Computed values

CaCu2O3 in Pmmn, +3% uniaxial strain along [100]
functional: HSE06
calculated energy band gap: 0.0 eV

ScGeIO₆ in #149
functional: MS-B86bl
remark: doubtful: the cell's symmetry or starting geometry may have kept it from a lower structure
formation energy: -1.2 eV atom⁻¹

Pt₂Ni₃CoAl₆ in #38
functional: PET-OMat-S (machine-learned potential)
volume: 13 Å³/atom

Ag2CuAu3 in P3m1
functional: r2SCAN
volume: 17 Å³/atom

IrMn in P4/mmm, +1.5% biaxial strain in the (001) plane
functional: LDA
volume: 12 Å³/atom
expt.: unstrained IrMn (P4/mmm): volume = 13.53 Å³/atom (diffraction)

PbGe₃ in #115
functional: MS2
volume: 27 Å³/atom

LaY₃Ag₄O₄ in #107, (100) in-plane biaxial strain of +1%
functional: r2SCAN
volume: 19 Å³/atom

LaFe₂Sn in #194, lattice fixed to that of LaFe₂Ge
functional: AM05
magnetic moment per atom: 0.6 Bohr magnetons per atom